* PtCuAsS2 [No. 36], +2.4% axial strain in the [010] direction: GGA-PBEsol V/N 17.3 Å³ per atom; vs measured: unstrained PtCuAsS2 (Cmc21): volume = 17.45 Å³/atom (diffraction)
* Zn2STe [No. 160]: Stillinger-Weber (force field) V/N 24.3 Å³ per atom
* AlV3O6 [R3], +1.2% uniaxial strain along [0001]: SevenNet-0 (machine-learned potential) V/N 10.3 Å³ per atom
* SnGeSi2O8 [No. 65]: rigid-ion Morse (force field) V/N 9.5 Å³ per atom
* TiBiFe2O6 [R3]: CHGNet 0.3.0 (machine-learned potential) V/N 12.1 Å³ per atom
* alpha-quartz SiO2, -1.5% (0001) biaxial strain: GGA-PBE V/N 12.3 Å³ per atom; vs measured: unstrained SiO2 (P3221): volume = 12.55 Å³/atom (diffraction)
* TaNb2CO2 [No. 8]: TPSS V/N 11.4 Å³ per atom
* Cs2TiBrI5 [No. 107]: PET-OMAD-S (machine-learned potential) V/N 39.3 Å³ per atom
* HInO2 [No. 31], +3% axial strain in the [001] direction: PET-OMat-S (machine-learned potential) V/N 10.6 Å³ per atom; vs measured: unstrained HInO2 (Pmn21): volume = 9.80 Å³/atom (diffraction)
* GdLaPd4 [No. 216]: PET-OMat-S (machine-learned potential) V/N 19.8 Å³ per atom
* In3GaTe4 [No. 97], -3% (110) biaxial strain: r²SCAN V/N 30.9 Å³ per atom
* CoP3 [No. 204]: GGA-PBE V/N 14.4 Å³ per atom; vs measured: volume = 14.33 Å³/atom (diffraction)